crystal	symmetry	case	theory	volume [A^3/atom]	experiment
thallium indium disulfide-II	-	-	LDA	22.9	volume = 23.39 Å³/atom (diffraction)
rhombohedral Pb₂ZrSnO₆	No. 160	pressure: 7.5 GPa	GGA-PBEsol	13.5	-
Li2TaAsO6	P4/m	-	MS2	10.2	-
rhombohedral Cd₂AsI	No. 166	-	MACE-MPA-0 (machine-learned potential)	28.0	-
cubic ordered Ba₀.₇₅Ca₀.₂₅Br₂	No. 221	-	PET-MAD-S 1.6+D3(BJ) (machine-learned potential)	35.5	-
NaCl-type lanthanum arsenide	-	-	PET-OMAD-S (machine-learned potential)	28.9	volume = 28.72 Å³/atom (diffraction)
orthorhombic Cu₃PAs	No. 25	-	GGA-PBE	16.6	-
rhombohedral Zr₂Rh₂BiSb	No. 160	ε_[0001] = +1.5%, uniaxial	GGA-PBE	21.8	-
hexagonal niobium disilicide	-	-	MACE-MPA-0 (machine-learned potential)	14.7	volume = 14.60 Å³/atom (diffraction)
rhombohedral NaTaN₂	No. 166	-	r²SCAN	11.9	-
trigonal Sr₂H₃I	No. 164	ε_[11̄00] = -2%, uniaxial	LDA	18.1	-
cubic Mg₃Pt₃As₄	No. 215	-	GGA-PBEsol	20.8	-
orthorhombic Co₂Cu₂Al	No. 44	ε_[100] = -1%, uniaxial	GGA-PBEsol	11.3	-
stishovite (silicon dioxide)	-	pressure: 8 GPa	PET-OMAD-S+D3(BJ) (machine-learned potential)	7.6	SiO2 (P42/mnm) at ambient pressure: volume = 7.75 Å³/atom (diffraction)
wurtzite indium(III) antimonide	-	biaxially strained by -1.5% in the (0001) plane	GGA-PBE	35.4	unstrained InSb (F-43m): volume = 33.85 Å³/atom (diffraction)
tetragonal ThPt₂Si₂	No. 139	biaxially strained by -2.4% in the (100) plane	PET-MAD-S 1.6 (machine-learned potential)	17.2	-
HfVO4	I-4m2	-	GGA-PBEsol	12.4	-
fluorite-type CoSi2	Fm-3m	+0.75% biaxial strain in the (001) plane	GGA-PBEsol	12.6	unstrained CoSi2 (Fm-3m): volume = 12.87 Å³/atom (diffraction)
Mg2Pt	P6222	-	MACE-MPA-0 (machine-learned potential)	19.1	-
tetragonal La₂RhCuSb₄	No. 115	-	revPBE	26.4	-
monoclinic CdMnSiO₅	No. 15	-	PBE+U	11.4	-
Sc2Sb2S3Te3	Cm	-	PET-OMat-S+D3(BJ) (machine-learned potential)	26.6	-
trigonal Mo₂Nb₄C₃N₃	No. 156	-	MACE-MPA-0 (machine-learned potential)	10.8	-
cubic CuBi	No. 225	-	r²SCAN	21.7	-